HSE06@PBE run on CaSn₃O₄, nanosheet, fixed PbSn₃O₄ cell finished: calculated bandgap energy = 2.53 eV
HSE06@PBE run on SnCdO₂ in P4mm finished: calculated minimum vertical band gap = 1.450 eV
PET-MAD-S 1.6 (machine-learned potential) run on GeCO₄ in C2 finished: atomic volume = 13.7 Å^3/atom
SevenNet-l3i5 (machine-learned potential) run on IrRu₂NiGe₂ in P-4m2 finished: formation energy = -0.15 eV/atom
PBEsol run on HfSiO₄ (hafnium silicate) in P2₁, under biaxial strain of -3% in the (001) plane finished: atomic volume = 19.5 Å^3/atom [lab value: unstrained HfSiO4 (I41/amd): volume = 10.73 Å³/atom (diffraction)]
LDA run on Tl₂SbBi in P4/mmm finished: bulk modulus B = 49 GPa
PBEsol run on Cd₂HgSeTe₂ in I-4m2 finished: atomic volume = 32.3 Å^3/atom
r2SCAN run on Pb₂ScTaO₆ (lead scandium tantalate) in P4/mmm, P = 8 GPa (remark: doubtful) finished: electron effective mass = 0.46 m0
PBEsol run on BaCuPbO₄ in I4mm, under biaxial strain of +0.75% in the (100) plane finished: lattice constant c = 12.66 Å, density ρ = 8.095 g/cm^3, average nearest-neighbor distance = 2.107 Å, shortest bond length from Ba to its first coordination sphere = 2.560 Å, distance from barium to the furthest atom in its first coordination sphere = 2.807 Å
optB88-vdW run on Nb₃W₂Si₃ in P6₃/mcm, fixed Zr₃W₂Si₃ cell finished: near-Fermi-level density of states (DOS, window half-width ≈ 0.4 eV) = 0.774 states/eV per atom
PBEsol run on ordered Sn₀.₂Si₀.₈C in R3m finished: electron effective mass = 0.30 m0
PBE run on RuNiAl2 in P4/mmm, +1.6% biaxial strain in the (001) plane finished: atomic volume = 13.2 Å^3/atom
LDA run on CdSnSe₂ in P-6m2 finished: near-Fermi-level density of states (DOS, window half-width ≈ 0.2 eV) = 0.172 states/eV per atom
PET-MAD-S 1.6+D3(BJ) (machine-learned potential) run on ordered Sc₀.₇₅In₀.₂₅N in C2/m, C2/m ordering, 42% unlike pairs finished: atomic volume = 11.5 Å^3/atom
WC run on NiVAs2 in Pmn21, +1.6% uniaxial strain along [100] finished: calculated bandgap energy = 0.00 eV
LDA run on 1T-titanium diselenide in P-3m1, under biaxial strain of +1.6% in the (0001) plane finished: near-Fermi-level density of states (DOS, window half-width ≈ 0.2 eV) = 0.316 states/eV per atom, average Fermi velocity = 3.619 10⁵ m/s, ΔE vs. the undeformed cell = 4.639 meV per atom, mean in-plane stress (negative in compression) = 2.278 GPa
optB88-vdW run on MgZnO2 in P-4m2, +1.2% biaxial strain in the (001) plane finished: hole effective mass (harmonic mean over directions) = 0.793 m0, ΔE vs. the undeformed cell = 1.218 meV per atom, mean in-plane stress (negative in compression) = 1.099 GPa
PBE run on ScZnTlC₂ in P-4m2, P = 5 GPa (remark: doubtful) finished: near-Fermi-level density of states (DOS, window half-width ≈ 0.2 eV) = 0.167 states/eV per atom
PBEsol run on TaMn6Al3As3 in P-6m2, -1.2% biaxial strain in the (0001) plane finished: magnetic moment per atom = 0.86 μB/atom
r2SCAN run on hcp tantalum in P6₃/mmc (remark: without LO-TO splitting) finished: top zone-centre optical mode = 192 1/cm
revTPSS run on Sr (strontium) in P6₃/mmc finished: atomic volume = 54.5 Å^3/atom [lab value: Sr (Fm-3m): volume = 56.32 Å³/atom (diffraction)]
PBEsol run on Ga3AlP4 in Cm (remark: doubtful) finished: electron effective mass = 0.32 m0
LAK run on W in Im-3m finished: C44 = 140.0 GPa, VRH Poisson's ratio = 0.287, longitudinal sound velocity vl (polycrystalline) = 5.200 km s⁻¹, polycrystalline shear wave velocity = 2.840 km s⁻¹, Debye characteristic temperature from elastic data = 373.0 K [lab value: C44 = 152.7 GPa (single crystal, 293 K, ultrasonic), Poisson's ratio = 0.28 (bulk), longitudinal speed of sound = 5.22 km/s (polycrystal, 295 K), transverse speed of sound = 2.89 km/s (ultrasonic), Debye temperature = 383 K (compiled low-temperature limit)]
MS2 run on sinoite (disilicon dinitride oxide), -1% uniaxial strain parallel to [001] finished: electron effective mass = 0.45 m0
rSCAN run on α-GeTe in R3m finished: electron effective mass = 0.20 m0
r2SCAN run on Ti₂Mo₂C₃ in R3m finished: formation energy = -0.42 eV/atom
PBEsol run on LaYAl₂O₆ in I-42m finished: calculated minimum vertical band gap = 3.510 eV
LDA run on Sn₅MgO₆ in P4mm, under biaxial strain of +1.6% in the (001) plane finished: hole effective mass (harmonic mean over directions) = 1.556 m0, ΔE vs. the undeformed cell = 4.505 meV per atom, mean in-plane stress (negative in compression) = 2.638 GPa
PBE run on Hf₂Co₃Al in P6₃/mmc finished: magnetic moment per atom = 0.00 μB/atom
PBE+U run on Sr2CrAlO5 in Ima2 finished: magnetic moment per atom = 0.00 μB/atom
r2SCAN run on Ga₃Ge in P6₃/mmc finished: near-Fermi-level density of states (DOS, window half-width ≈ 0.2 eV) = 0.436 states/eV per atom
PBE run on Mg₂Si (magnesium silicide) in Fm-3m finished: density ρ = 1.982 g/cm^3, average nearest-neighbor distance = 2.753 Å, unit-cell edge length a = 6.358 Å, mean bond length between the Si site and its 8 nearest neighbours = 2.753 Å [lab value: density = 1.99 g/cm³ (300 K), a = 6.351 Å]